First-principles data

ZrTa$_3$Nb$_4$N$_8$ [P3m1], pressurized to 9 GPa by MS2 → DOS within ~0.4 eV of E$_F$ 0.216 states/eV per atom
TaGeSi [Cm] by MACE-MPA-0 (machine-learned potential) → heat of formation -0.28 eV per atom
Ti$_3$Mo$_3$C$_2$N$_4$ [P$\bar{3}$m1] by DFT-r2SCAN → density 6.967 g/cm3, mean nearest-neighbour distance 2.161 Å, cell parameter a 2.937 Å, c-axis lattice parameter 16.32 Å, mean distance between the titanium site and the 6 closest atoms 2.155 Å
aluminum niobate (AlNbO$_4$) [P$\bar{4}$m2], pressurized to 20 GPa by vdW-DF → calculated minimum direct band gap 2.270 eV
zinc-blende cadmium sulfide [F$\bar{4}$3m] by GW (G₀W₀@PBE) → calculated minimum direct band gap 2.173 eV; vs measured: band gap 2.4 eV (sphalerite)
RuPt [R$\bar{3}$m] by DFT-PBEsol → DOS within ~0.2 eV of E$_F$ 1.386 states/eV per atom, Fermi-surface average of v$_F$ 4.417 10⁵ m/s
YCuOS [Pmm2], ε$_{biax}$ = +2.4% in the (001) plane by DFT-r2SCAN → elastic strain energy 11.74 meV/atom, mean in-plane stress (negative in compression) 4.724 GPa
4H-silicon carbide [P6$_3$mc], ε$_{biax}$ = -1.2% in the (0001) plane by DFT-PBE (remark: without LO-TO splitting) → highest phonon wavenumber at q = 0 (without LO–TO splitting) 906 cm⁻¹; vs measured: unstrained SiC (3-layer polytype, F-43m): highest zone-centre phonon 795 cm⁻¹ (Raman)
Bi$_2$Te$_2$Se, isolated sheet, strained -2% along both in-plane axes by DFT-PBEsol → lowest optical phonon frequency at Γ (imaginary shown as negative) 39.42 cm⁻¹
Ba$_3$Ti$_2$SnO$_9$ [P4/mmm], pressurized to 8 GPa by DFT-PBEsol → calculated electronic band gap 1.80 eV
TaNb2C3 [Immm], on the lattice of TaNb2N3 by r²SCAN+rVV10 → DOS within ~0.2 eV of E$_F$ 0.303 states/eV per atom
KScZr$_2$O$_6$ [Pmm2] by DFT-r2SCAN → mean atomic volume 14.2 Å^3/atom
Au$_3$PdCu$_4$Sn$_4$ [Amm2] by SevenNet-l3i5 (machine-learned potential) → mean atomic volume 18.4 Å^3/atom
W$_2$MoSi$_6$ [C222], uniaxial strain ∥ [001]: -1% by DFT-PBEsol (remark: without LO-TO splitting) → highest phonon wavenumber at q = 0 (without LO–TO splitting) 434 cm⁻¹
SbGaPAs [Pmm2] by PET-OMat-S (machine-learned potential) → mean atomic volume 27.1 Å^3/atom
Li7Mn4RhO12 [C2] by DFT-r2SCAN → mean atomic volume 8.7 Å^3/atom
PbSi$_3$C$_3$Sn [P3m1], ε$_{biax}$ = -0.8% in the (0001) plane by r²SCAN+rVV10 (remark: doubtful: the k-mesh, or the interpolation on it, may be too coarse) → DOS within ~0.2 eV of E$_F$ 0.172 states/eV per atom
TaCrAlC [P$\bar{3}$m1], pressurized to 5 GPa by DFT-PBEsol → mean atomic volume 12.3 Å^3/atom
B1 zirconium nitride, uniaxial strain ∥ [110]: -2.4% by SevenNet-l3i5 (machine-learned potential) → elastic strain energy 6.486 meV/atom, uniaxial stress (tension positive) -7.118 GPa
Pb$_3$SnSe$_4$ [P4/mmm], ε = +2.4% along [110], all other strain components zero by DFT-HSE06 → calculated minimum direct band gap 0.447 eV
A15 Nb$_3$Ga [Pm$\bar{3}$n] by DFT-PBE → heat of formation -0.19 eV per atom
GeSi5 [Pmma], at 4.5 GPa by DFT-PBE → lowest optical phonon frequency at Γ (imaginary shown as negative) 79.94 cm⁻¹
KLi$_4$NbO$_5$ [P$\bar{1}$], ε$_{biax}$ = -1.5% in the (001) plane by DFT-PBEsol → elastic strain energy 3.535 meV/atom, mean in-plane stress (negative in compression) -3.119 GPa
NiHf$_2$ [Fm$\bar{3}$m] by DFT-PBE → mean atomic volume 19.7 Å^3/atom; vs measured: NiHf2 (I4/mcm): volume 17.95 Å³/atom (diffraction)
WMoN2 [P-6m2], +2% biaxial strain in the (0001) plane, other dimensions held by BLYP → DOS within ~0.2 eV of E$_F$ 0.645 states/eV per atom, Fermi-surface average of v$_F$ 5.324 10⁵ m/s, elastic strain energy 17.03 meV/atom, mean in-plane stress (negative in compression) 12.90 GPa
CaAl$_2$Si$_2$ [P$\bar{3}$m1] by SevenNet-l3i5 (machine-learned potential) → mean atomic volume 21.2 Å^3/atom; vs measured: volume 21.11 Å³/atom (diffraction)
Ba$_2$TiSnO$_6$ [P4/mmm], pressurized to 16 GPa by HSE03 → calculated electronic band gap 4.39 eV
In6Te2Se3S [Cm], -4.5% biaxial strain in the (010) plane, other dimensions held by PBE+D3(BJ) → calculated minimum direct band gap 0.429 eV
HfFeSn [Pnma] by DFT-PBE → heat of formation -0.22 eV per atom
CdZn2Te3 [I-4m2], +4.5% shear strain between [001] and [110] by r²SCAN+D3(BJ)-ATM → calculated electronic band gap 1.41 eV
HfTa$_2$C$_3$ [P$\bar{3}$m1] by MACE-MPA-0 (machine-learned potential) → lowest optical phonon frequency at Γ (imaginary shown as negative) 100.7 cm⁻¹
ordered Ga$_{0.75}$Al$_{0.25}$N [Pm], (001) plane strained biaxially by -2.25%, remaining dimensions unchanged by DFT-PBE → calculated minimum direct band gap 2.495 eV; vs measured: Ga0.75Al0.25N (alloy, P63mc): band gap 3.95 eV (film, 106 nm, 300 K, spectroscopic ellipsometry)